First-principles data

formula  space group  case  method  theoretical band gap [eV]  measured
In5As3Sb2  R3m  -  HSE  0.00  InAs0.6Sb0.4 (random alloy without CuPt ordering, F-43m): band gap 0.12 eV (film, 13 K, photoluminescence)
zinc blende SiGe  F-43m, #216  -  LDA  0.44  Si0.5Ge0.5 (alloy, amorphous): optical gap 1.43 eV (film, hydrogenated a-Si,Ge:H, about 50 at.% Ge, magnetron sputtered, Tauc plot)
SrBaF₂  R-3m, #166  at the lattice parameters of BaCaF₂  HSE  0.00  -
Rh₂ScCa  P4/mmm, #123  -  HSE  0.00  -
TlInPBi  Cc, #9  -  r²SCAN  0.00  -
β-SeO₂  Pmc2₁, #26  biaxially strained by +1.6% in the (001) plane, cell otherwise fixed  GW (G0W0 from r2SCAN)  5.58  -
LiYSTe  R-3m, #166  -  HSE12  3.11  -
Cr₄ZrHf  F-43m, #216  -  HSE  0.00  -
InNaSi  P4/nmm, #129  at the lattice parameters of NaAlSi  WC  0.00  -
Mg₃RbCsSiAs₄  P2, #3  -  MS0  1.59  -
Cu₈TiZrSc₂  I4/mmm, #139  -  HSEsol  0.00  -
GaNb₂C MAX phase  P6₃/mmc, #194  biaxially strained by +1.5% in the (0001) plane, cell otherwise fixed  HSE  0.00  -